Computed values

## rock-salt InN (space group Fm-3m), -2.4% biaxial strain in the (110) plane
r²SCAN results
volume per atom: 12.2 Å^3/atom
experiment: unstrained InN (P63mc): volume 15.39 Å³/atom (diffraction)

## Zr2AgAl (space group Pmm2)
PET-MAD-S 1.6 (machine-learned potential) results
remark: doubtful: it relaxed to a cell whose proportions differ from the given one's by over 8%
volume per atom: 19.5 Å^3/atom

## InSnF5 (space group Immm)
SevenNet-0 (machine-learned potential) results
volume per atom: 20.9 Å^3/atom

## Sc6BiSb2S3 (space group C2/m)
PET-MAD-S 1.6 (machine-learned potential) results
volume per atom: 21.4 Å^3/atom

## MgZnPb2As4 (space group I-4)
vdW-DF3-opt1 results
volume per atom: 27.9 Å^3/atom

## Kr (space group P6_3/mmc), at 1 GPa
rVV10 results
volume per atom: 37.4 Å^3/atom

## MgHg2Zn3Te6 (space group P3m1), -2.4% uniaxial strain along [0001]
BLYP+U results
volume per atom: 34.4 Å^3/atom

## BeCdSe2 (space group C2)
PBEsol results
volume per atom: 22.0 Å^3/atom

## Zr2TiSe6 (space group C2/m)
rVV10 results
volume per atom: 24.9 Å^3/atom

## Mg2Zn2S3Te (space group Amm2), -3.6% uniaxial strain along [010]
HSE06 results
volume per atom: 23.3 Å^3/atom

## GeNb2SiSb2 (space group P-4m2)
HSE06 results
volume per atom: 18.4 Å^3/atom

## cubic Ca2Si
vdW-DF3-opt1 results
volume per atom: 29.6 Å^3/atom

## IrOI2 (space group Immm)
r2SCAN+D3(BJ) results
volume per atom: 24.6 Å^3/atom

## FeRuPt2 (space group P4/mmm)
HSE06 results
remark: doubtful
volume per atom: 14.2 Å^3/atom

## ScMo5 (space group C2/m), at 6 GPa
PBEsol results
volume per atom: 15.4 Å^3/atom

## AlO (space group Immm)
r²SCAN results
volume per atom: 12.5 Å^3/atom